As measured, Hf (hcp, P63/mmc) has a band gap of 0 eV (a metal, no gap). With DFT-PBEsol, we obtain for Hf (space group Cmcm) a calculated electronic band gap of 0.00 eV.
Calculations on NbTaTi2O8 (space group C2/m) with LAK (remark: doubtful: it includes the strain energy of another functional's geometry) yield an alloy formation enthalpy from the C2/m parent compounds NbTi3O8 and NbTa3O8 of -36.18 meV atom⁻¹.
Calculations on Ruddlesden–Popper Cs2CdCl4 (space group I4/mmm) with SevenNet-l3i5 (machine-learned potential) yield an elastic tensor component C44 of 1.10 GPa, a Voigt-Reuss-Hill Poisson ratio ν_VRH of 0.378, a vL (polycrystal) of 2.509 km s⁻¹, a transverse sound velocity vt of the polycrystalline aggregate of 1.113 km s⁻¹ and a Debye temperature from elastic wave velocities of 113.8 K.
With PET-OMAD-S (machine-learned potential), we obtain for ordered Cd0.8Zn0.2Te (space group R3m) a V/N of 33.0 Å^3/atom.
Calculations on InW3 (space group Fm-3m) with DFT-PBE yield an enthalpy of formation of 0.61 eV per atom.
With rVV10, we obtain for the (100) surface of ThCo2Si2 (space group I4/mmm) (6.0 Å film) a work function of 4.28 eV.
Calculations on lutetium niobate (space group P2/c) with DFT-PBE yield an enthalpy of formation of -3.22 eV per atom.
Calculations on Heusler Ni2SnV (space group Fm-3m) with WC yield an electronic density of states near the Fermi level (within about 0.4 eV) of 1.169 states/eV per atom, a DOS spin polarization near EF of 33.58 % and a maximum site-projected spin moment of 0.782 Bohr magnetons.
With DFT-HSE06, we obtain for a 2D slab of Mo4SSe3Te4 (remark: doubtful) an EA of 4.14 eV.
With DFT-HSE06, we obtain for an Ag atom occupying a Cd lattice site (site 2 of 6) in ordered CdS0.5Se0.5 (space group P3m1) (Ag doping level: 5.56%) (remark: doubtful) a cell spin magnetic moment of 0.000 Bohr magnetons and a maximum site-projected spin moment of 0.000 Bohr magnetons.
Experimentally, MgTa2O6 (P42/mnm) has a volume of 11.38 Å³/atom (diffraction). With DFT-PBEsol, we obtain for magnesium tantalate (space group Pmn21) a V/N of 11.8 Å^3/atom.
Experimentally, Cd2SnO4 (Fd-3m) has a = 9.206 Å (cubic spinel). Calculations on cadmium stannate (space group Fd-3m) with DFT-PBEsol yield a cell length a of 9.201 Å, a D_calc of 6.950 g/cc, a ⟨dNN⟩ of 2.078 Å and an average bond length from Sn to its 4 closest atoms of 1.988 Å.
Calculations on a neutral B antisite on the Al site in Al2B6Fe (space group C2/m) (27 atoms per supercell) with DFT-PBEsol yield an electronic density of states near the Fermi level (within about 0.4 eV) of 0.271 states/eV per atom, a DOS spin polarization near EF of -19.26 % and a maximum site-projected spin moment of 1.798 Bohr magnetons.
With DFT-PBEsol, we obtain for a neutral N vacancy (next to 3 Nb and 3 Ti) in Ti2NbMoN4 (space group P3m1) (32-atom cell) an electronic density of states near the Fermi level (within about 0.4 eV) of 0.520 states/eV per atom, a DOS spin polarization near EF of 1.33 % and a maximum site-projected spin moment of 0.389 Bohr magnetons.
With DFT-PBEsol, we obtain for Ta4Nb2AsPC4 (space group Cm) a V/N of 13.9 Å^3/atom.
With DFT-r2SCAN, we obtain for a neutral Al vacancy (next to 8 Al, 2 Mo and 2 Ti) in TiMoAl6 (space group C2/m) (24-atom cell) an electronic density of states near the Fermi level (within about 0.4 eV) of 0.376 states/eV per atom.